Computed values

CdCN2 (R-3m); r²SCAN; computed band gap: 2.79 eV
hexagonal intermetallic Hf₃Ti₂Al₃ (P6₃/mcm); r²SCAN; magnetization M: 0.00 μB per atom
orthorhombic NaSi₂N₃ (Cmc2₁); r²SCAN+rVV10; cell volume per atom: 10.5 Å3/atom; vs experiment: volume 10.59 Å³/atom (293 K, diffraction)
orthorhombic rubidium lead oxide Rb₂PbO₃ (Cmc2₁); r²SCAN; high-frequency dielectric constant ε_∞ (r2SCAN): 3.47